When Ti3Pt (space group Pm-3n) is calculated with MS-B86bl, the V/N is 15.9 Å^3/atom. In experiments on it, the volume is 15.91 Å³/atom (diffraction).
We ran DFT (r2SCAN) on hexagonal InSc3 (space group P6_3/mmc) (remark: without LO-TO splitting) and found that its highest Γ-point phonon frequency is 247 1/cm.
When LiIr2Y2 (space group Immm) is calculated with hybrid DFT (HSE06), the V/N is 19.7 Å^3/atom.
We ran PBEsol+U on TiHfPb2O6 (space group Imm2) (at 12 GPa) and found that its calculated E_gap is 1.20 eV.
When PrIrPt (space group Imma) (-3% uniaxial strain along [100]) is calculated with DFT (PBEsol), the spin polarization ratio near the Fermi energy is 71.35 %.
When PtCo3Si8 (space group Pm-3m) is calculated with SCAN (remark: doubtful: it includes the strain energy of another functional's geometry), the ΔE_mix vs. Fm-3m CoSi2 and Fm-3m PtSi2 is 0.826 meV/atom.
When wurtzite beryllium oxide (space group P6_3mc) (+1.8% shear strain between [0001] and [1-100]) is calculated with DFT (PBEsol), the strain energy is 0.959 meV/atom and the τ_shear is 2.463 GPa.
When ZnSn2 (space group C2/m) is calculated with DFT (r2SCAN), the density of states within about 0.2 eV of the Fermi energy is 0.456 states/eV per atom, the ⟨vF⟩ is 11.92 10⁵ m/s, the ħω_p (directional average) is 10.08 eV and the orientation-averaged ρλ product is 7.230 10⁻¹⁶ Ω m².
We ran r²SCAN+D3(BJ)-ATM on Ca4AsSeSCl (space group I-4m2) (+1% uniaxial strain along [100]) (remark: without LO-TO splitting) and found that its highest Γ-point phonon frequency is 235 1/cm.
When WLuSr2O6 (space group C2/m) (+2.25% shear strain between [100] and [010]) is calculated with DFT (PBEsol), the min. optical phonon freq. at Γ (imag. as negative) is 63.98 1/cm.
When Al2BaSe4 (space group I422) is calculated with DFT (PBEsol) (remark: without LO-TO splitting), the highest Γ-point phonon frequency is 417 1/cm.
When TiZrHf2S4Se4 (space group C2/m) is calculated with BEEF-vdW, the enthalpy of formation is -1.41 eV atom⁻¹.
When Cd3Mg2S4Se (space group Imm2) (+1.5% biaxial strain in the (001) plane) is calculated with HSEsol, the calculated E_gap is 2.51 eV.
When calcium pyrovanadate (space group P-1) (+3% uniaxial strain along [010], other dimensions held) is calculated with DFT (r2SCAN) (remark: without LO-TO splitting), the highest Γ-point phonon frequency is 927 1/cm.
When MnAu2 (space group I4/mmm) is calculated with TPSS, the net magnetic moment μ is 1.36 μB/atom. Measurements on it find a saturation moment per atom of 1.16 μB (tetragonal, in a saturating field, field-induced ferromagnetic state, extrapolated to infinite field and 0 K, magnetization).
We ran WC on Al2TiW5 (space group P-4m2) and found that its calculated E_gap is 0.00 eV.
When TiRh4Zn2Al (space group P4/mmm) is calculated with DFT (r2SCAN), the enthalpy of formation is -0.87 eV atom⁻¹.
We ran r²SCAN-L on In2Sc2YN5 (space group R-3m) (-0.75% biaxial strain in the (0001) plane) and found that its calculated E_gap is 1.47 eV.
When Mg2CdHgSe4 (space group Pm) is calculated with DFT (r2SCAN), the enthalpy of formation is -0.87 eV atom⁻¹.
We ran HISS on ZnTiSc (space group P4/nmm) and found that its calculated E_gap is 0.00 eV.
We ran LAK on ScGe2TaO6 (space group Amm2) (remark: doubtful: it includes the strain energy of another functional's geometry) and found that its enthalpy of formation is -2.52 eV atom⁻¹.
When HgAg2GeTeS3 (space group Cm) is calculated with DFT (r2SCAN), the V/N is 25.0 Å^3/atom.
When ordered ZnS0.25Te0.75 (space group P3m1) is calculated with DFT (PBEsol), the bulk modulus B is 54 GPa.
When CdAgCuGeTe4 (space group I-4) is calculated with hybrid DFT (HSE06), the V/N is 30.6 Å^3/atom.